DFT results

| crystal | space group | case | lab value | functional | remark | result |
|---|---|---|---|---|---|---|
| ordered Rb₀.₅Na₂.₅P | P3m1 | - | - | PET-OMat-S (machine-learned potential) | without LO-TO splitting | highest-frequency Γ mode without LO–TO splitting 236 cm⁻¹ |
| PNSe | P3₂ | - | - | SevenNet-l3i5 (machine-learned potential) | - | Voigt–Reuss–Hill shear modulus 17.33 GPa; isotropic Young's modulus in the Voigt–Reuss–Hill (VRH) scheme 44.80 GPa; elastic stiffness constant C11 55.07 GPa; elastic stiffness constant C12 24.20 GPa; elastic stiffness constant C13 24.38 GPa; elastic stiffness constant C33 70.05 GPa |
| B1 InAs | - | [110] axis strained uniaxially by -4.5% | unstrained InAs (zinc blende, F-43m): highest zone-centre phonon 217.3 cm⁻¹ (300 K, Raman) | optB88-vdW | without LO-TO splitting | highest-frequency Γ mode without LO–TO splitting 119 cm⁻¹ |
| Be2Cd2ZnHgS6 | Cm | - | - | r2SCAN | - | calculated smallest valence-to-conduction band gap at the same k-point 1.753 eV |
| B₂NP | P3m1 | at p = 4 GPa | - | GFN1-xTB (tight binding) | - | volume 8.8 A^3/atom |
| TlKS | P3m1 | - | - | r2SCAN | - | effective mass of electrons 0.30 m_0 |
| YNbN2 | R-3m | - | - | HSE12s+SOC | - | electronic density of states near the Fermi level (within about 0.2 eV) 0.300 states/eV per atom; ⟨vF⟩ 6.171 10⁵ m/s |
| TcLiRb₂O₄ | I-4 | - | - | PBEsol | - | effective mass of electrons 1.80 m_0 |
| ReIr5 | Cmmm | +3% biaxial strain in the (001) plane | - | PBEsol | - | calculated band gap 0.00 eV |
| Hf2Ta2CN | Cmmm | - | - | PBEsol | - | volume 14.5 A^3/atom |
| MgGeP2O8 | C2/m | +1% uniaxial strain along [001] | - | r2SCAN | - | longest center-to-vertex distance in the Mg coordination polyhedron 2.238 Å; mean strain normal to the load axis -0.095 % |
| W₂SiP | P4mm | - | - | PBEsol | - | electronic density of states near the Fermi level (within about 0.2 eV) 0.280 states/eV per atom; ⟨vF⟩ 6.272 10⁵ m/s; Voigt–Reuss–Hill shear modulus 176.1 GPa; isotropic Young's modulus in the Voigt–Reuss–Hill (VRH) scheme 429.3 GPa; elastic stiffness constant C11 435.1 GPa; elastic stiffness constant C12 177.5 GPa |
| Au₃Ti | Pm-3m | - | - | HSE06 | - | magnetic moment per atom 0.59 μB per atom |
| LiC₂S₂ | C2/m | - | - | r2SCAN | - | unit cell dimension a 7.337 Å; unit-cell parameter b 10.85 Å; unit-cell parameter c 4.744 Å; theoretical density 1.696 g/cm³; average nearest-neighbour interatomic distance 1.745 Å; cell angle beta (conventional cell) 99.56 degrees |
| ZnLi₂GeTe₂Se₂ | P1 | - | - | vdW-DF-C09 | - | mh* (harmonic average over directions) 0.342 m_0 |
| fcc Ir | Fm-3m | under uniaxial strain of +1.6% in the [110] direction, other dimensions fixed | unstrained Ir (Fm-3m): band gap 0 eV (a metal, no gap) | PBEsol | - | calculated band gap 0.00 eV |